At the derived from harmonic phonons (r2SCAN+U, with PBEsol+U's Born charges) level, LiVPO₄ in #62 shows a r2SCAN+U lattice heat capacity per unit volume at 298 K in the harmonic approximation of 2.67 MJ/(m³·K).

According to PBEsol, with HSE06's band energies, BaCdAsI in #164 (carriers: electrons) has an electron density-of-states effective mass (HSE06) of 0.43 mₑ.

At the PBEsol level, Au₄HgTl₂ in #166 shows a magnetization M of 0.00 Bohr magnetons per atom.

At the rev-vdW-DF2 level, Cs₂NaAlP₂ in #72 shows a computed minimum direct band gap of 1.72 eV.

At the r2SCAN level, Ag₅Sn in #155 shows a theoretical density of 9.98 g/cc, an energy above the lowest-energy combination of other phases of 15 meV atom⁻¹, an E_coh of 2.92 eV atom⁻¹ and a density of states at the Fermi energy of 0.28 per eV per atom.

At the r2SCAN level, NiCrO₄ in #65 shows a theoretical density of 5.37 g/cc, an energy above the lowest-energy combination of other phases of 160 meV atom⁻¹, an E_coh of 4.74 eV atom⁻¹ and a density of states at the Fermi energy of 0.21 per eV per atom.

According to r2SCAN, KZn₄SnAs₂ in #187 has a formation energy from the elements of -0.28 eV atom⁻¹.

According to r2SCAN+D4, SbO₂F in #15 has a volume per atom of 12.4 A^3/atom.

At the r2SCAN, from the optical spectrum level, BaBePb₃ in #221 shows an intraband plasma frequency of 6.09 eV.

According to r2SCAN, LiZnP in #186 has a volume per atom of 15.0 A^3/atom. Measurements on LiZnP (F-43m) find a volume of 16.08 Å³/atom (diffraction).

According to r2SCAN, Pb4Er4HgSe11 in C2/m has a formation energy from the elements of -1.38 eV atom⁻¹.

According to r2SCAN, RhAsSe in P213 has a computed Eg of 1.08 eV.